Calculated properties

formula  space group  system  theory  remark  result  experiment
CdZnTe2  R3m  (11-20) surface, 9.0 Å film  r²SCAN+D3(BJ)  doubtful: it includes the strain energy of another functional's geometry  γ_surf 0.37 J m⁻²  -
B2AsSb  R3m  (11-20) slab, t_film = 7.1 Å  RPBE  -  conduction band minimum below the vacuum level 4.29 eV  -
Ru2LaP2  I4/mmm  (101) slab, t_film = 7.5 Å  GGA-PBEsol  -  nearest-neighbor distance averaged over all atoms 2.455 Å; film thickness (nucleus to nucleus) 6.409 Å; shortest nearest-neighbor distance 2.258 Å  -
Al2PAs  Cm  biaxial ε∥ = -3.6% in (11-20) ∥ {110}_cubic  GGA-PBE  -  calculated maximum gap around the Fermi energy 0.775 eV; calculated E_gap (HOMO-LUMO) 0.775 eV  -
Li3Bi  P63/mmc  (0001) surface, 4.3 Å film  GGA-PBE  -  nearest-neighbor distance averaged over all atoms 2.676 Å; film thickness (nucleus to nucleus) 2.581 Å; shortest nearest-neighbor distance 2.581 Å  -
ZrTiSi2  Pmn21  (100) surface, 9.3 Å film  DFT-LDA  -  vacuum work function 3.67 eV  -
GaInScN3  P3m1  N_i× center, 24-atom simulation cell, with respect to the elemental phases  revTPSS  doubtful: it includes the strain energy of another functional's geometry  formation energy 3.74 eV  -
beta-Co  -  -  MEAM (force field)  -  bulk elastic modulus 195 GPa  bulk modulus 182 GPa (300 K)
CoNiS2  P-3m1  -  MACE-MPA-0 (machine-learned potential)  -  mean atomic volume 13.1 Å³/atom  -
Bi3SbTe6  Pm  atomically thin sheet, layer number N = 1  HSE  -  conduction band minimum below the vacuum level 4.21 eV  -
NbSTe  R3m  atomically thin sheet, 3-layer  DFT-LDA  -  density of states N(E) averaged over approximately EF ± 0.2 eV 1.079 states/eV per atom  -
PdNi3Ge2Si2  Pm  neutral Si vacancy (6-fold site), 32-atom cell, from the pure elements  rev-vdW-DF2  doubtful: it includes the strain energy of another functional's geometry  formation energy 1.54 eV  -